Computed values

| compound | case | method | EA [eV] | expt. |
|---|---|---|---|---|
| zinc-blende gallium(III) phosphide | (1 1 0) surface, 3.8 Å film | PBE+D3(BJ) | 3.57 | electron affinity = 3.74 eV ((110) face, photoemission ionisation energy less the band gap) |